First-principles data

Cu4TiTe4 (P-43m), temperature: 300
functional: r2SCAN meta-GGA
c-axis lattice thermal conductivity at 300 K from the Boltzmann transport equation with r2SCAN: 5.05 W/m·K
lattice thermal conductivity enhancement on isotopic purification at 300 K (r2SCAN): 0.87 %

wurtzite-derived Mg₂N₃Sb
functional: r2SCAN meta-GGA
c-axis lattice thermal conductivity at 300 K from the Boltzmann transport equation with r2SCAN: 47.82 W/m·K

thortveitite-type indium disilicate, temperature: 300
functional: r2SCAN meta-GGA
c-axis lattice thermal conductivity at 300 K from the Boltzmann transport equation with r2SCAN: 10.65 W/m·K

strontium tin telluride (SrSn₃Te₄) (R3̄m, No. 166), temperature: 300
functional: r2SCAN+rVV10
c-axis lattice thermal conductivity at 300 K from the Boltzmann transport equation with r2SCAN: 0.86 W/m·K

silver zinc indium sulfide (AgZn₂InS₄) (Pmn2₁, No. 31), temperature: 300
functional: r2SCAN meta-GGA
c-axis lattice thermal conductivity at 300 K from the Boltzmann transport equation with r2SCAN: 4.04 W/m·K

indium aluminum fluoride (InAl₂F₉) (P3̄c1, No. 165), temperature: 300, grain: 20
functional: r2SCAN meta-GGA
c-axis lattice thermal conductivity at 300 K from the Boltzmann transport equation with r2SCAN: 6.74 W/m·K

spinel zinc gallate (Fd3̄m, No. 227), temperature: 300
functional: r2SCAN meta-GGA
c-axis lattice thermal conductivity at 300 K from the Boltzmann transport equation with r2SCAN: 23.68 W/m·K
expt.: thermal conductivity 19.46 W/(m K) (polycrystal, 295 K)

AgZn2GaS4 (Pmn21), temperature: 300
functional: r2SCAN meta-GGA
c-axis lattice thermal conductivity at 300 K from the Boltzmann transport equation with r2SCAN: 4.47 W/m·K

Zn3BeS4 (I-42m), temperature: 300, grain: 20
functional: r2SCAN meta-GGA
c-axis lattice thermal conductivity at 300 K from the Boltzmann transport equation with r2SCAN: 19.57 W/m·K

MgCdSe2 (I-42d), temperature: 300
functional: r2SCAN meta-GGA
c-axis lattice thermal conductivity at 300 K from the Boltzmann transport equation with r2SCAN: 5.79 W/m·K

calcium beryllium oxide (CaBeO₂) (P2₁2₁2₁, No. 19), temperature: 300
functional: r2SCAN meta-GGA
c-axis lattice thermal conductivity at 300 K from the Boltzmann transport equation with r2SCAN: 4.84 W/m·K

BiScS3 (Pnma), temperature: 300
functional: r2SCAN+rVV10
c-axis lattice thermal conductivity at 300 K from the Boltzmann transport equation with r2SCAN: 1.33 W/m·K